First-principles data

HSEsol predicts that orthorhombic calcium metagermanate perovskite has an enthalpy of formation of -2.43 eV atom⁻¹. Experimentally, CaGeO3 (P-1) has a formation enthalpy of -1280 kJ/mol (298 K, thermochemical tables).
r²SCAN-L predicts that AgBiP2S6 (space group P-1) has an enthalpy of formation of -0.33 eV atom⁻¹.
HSEsol gives C40 chromium disilicide (space group P6_222) an enthalpy of formation of -0.19 eV atom⁻¹. When it is measured, the formation enthalpy is -23.1 kcal/mol, or -0.334 eV/atom (298 K).
MS2 predicts that antifluorite dirubidium sulfide has an enthalpy of formation of -1.12 eV atom⁻¹. When it is measured, the formation enthalpy is -361 kJ/mol (298 K).
r²SCAN+D3 gives kalininite (zinc thiochromite) (remark: D3 may have made this false) an enthalpy of formation of -1.11 eV atom⁻¹.
LAK predicts that Al20V2La (space group Fd-3m) has an enthalpy of formation of -0.21 eV atom⁻¹.
GGA-PBE gives BiPbO2Cl (space group Cmcm) an enthalpy of formation of -1.27 eV atom⁻¹.
revPBE+D3 gives CuY (space group Pm-3m) an enthalpy of formation of -0.16 eV atom⁻¹. In experiments on it, the formation enthalpy is -39 kJ/mol.
BLYP gives K2Sn2S5 (space group C2/c) an enthalpy of formation of -0.77 eV atom⁻¹.
HSEsol predicts that Rb4Ge(P2S6)2 (space group C2/c) has an enthalpy of formation of -0.76 eV atom⁻¹.
SCAN predicts that tetragonal pentavanadium trisilicide has an enthalpy of formation of -0.59 eV atom⁻¹. In the lab, it shows a formation enthalpy of -401.7 kJ/mol.
BLYP gives In3Pd2 (space group P-3m1) an enthalpy of formation of -0.40 eV atom⁻¹. Experiment gives it a formation enthalpy of -276.1 kJ/mol, or -0.5724 eV/atom (powder, 320 K, tin solution calorimetry).